Simulation summary

BaAgSb (P63/mmc), (10-12) surface
functional: DFT-r2SCAN
ionization potential (IP): 3.35 eV

orthorhombic K$_2$PtF$_6$ (potassium hexafluoroplatinate) (Pnnm)
functional: r²SCAN+rVV10
net spin moment: 0.00 Bohr magnetons per atom

orthorhombic ErSeI (Pmmn)
functional: rev-vdW-DF2
volumetric mass density: 6.07 g cm⁻³
energy above the lowest-energy combination of other phases: -6 meV atom⁻¹

Na2ThH6 (P-62m, hexagonal)
functional: DFT-r2SCAN
volumetric mass density: 4.36 g cm⁻³
energy above the lowest-energy combination of other phases: 15 meV atom⁻¹
cohesive energy: 2.87 eV/atom

monoclinic CsNO$_2$ (caesium nitrite) (P2$_1$/c)
functional: r²SCAN+rVV10
cell volume per atom: 19.3 Å3/atom

Tl knocked out of GaAs at −2% strain
functional: VASP (LDA)
minimum kinetic energy an atom needs to be displaced from its lattice site: 13.1 eV
electron threshold energy for knock-on displacement: 718 keV
recombination barrier: 0.393 eV
pair relaxation volume: -6.62 Å^3

GaAlPSe (R3m)
functional: optB86b-vdW
energy above the lowest-energy combination of other phases: 5 meV atom⁻¹

methyltris(dimethylamino)silane (140 °C)
functional: PySCF (B3LYP, small basis)
saddle-point energy on oxide: 0.74 eV
ΔE of reaction on oxide: -0.75 eV
log₁₀(selectivity for oxide): 12.4

(121)-oriented monoclinic YBiO$_4$ surface (C2/c)
functional: r²SCAN+rVV10
specific surface energy: 1.21 J/m2

rhombohedral Th$_4$CuAl$_7$ (R-3m)
functional: DFT-r2SCAN
volumetric mass density: 7.71 g cm⁻³
energy above the lowest-energy combination of other phases: 69 meV atom⁻¹
cohesive energy: 4.81 eV/atom
DOS at E$_F$: 0.75 per eV per atom

orthorhombic Tl$_2$AgPS$_4$ (C222)
functional: DFT-HSE06
calculated smallest direct band-gap energy E$_g$,dir: 2.36 eV

lanthanum overlayer separated from the (110) surface of GaP by 3 planes of AlP
functional: DFT-PBEsol
midgap state density (log10): 13.47 per eV and cm²
work per unit area to separate the interface into two free surfaces: 2.18 J/m2

4H-SiC with aluminum doping of 10^17.8 cm⁻³ for a growth temperature of 1550 °C and an anion share of 1
functional: HSE06 defect energies in mass action
remark: an upper limit
log10 of the compensating charge density in e/cm³: 12

RaPtP (P21/c), (100) surface
functional: DFT-r2SCAN
specific surface energy: 0.54 J/m2

α-LiNH2 (I-4)
functional: DFT-r2SCAN
formation enthalpy: -0.56 eV/atom
measured: formation enthalpy -186.3 kJ/mol (powder)

Fe3Al (Fm-3m)
functional: DFT-r2SCAN
formation enthalpy: -0.14 eV/atom
measured: formation enthalpy -78 kJ/mol (assessed experimental data)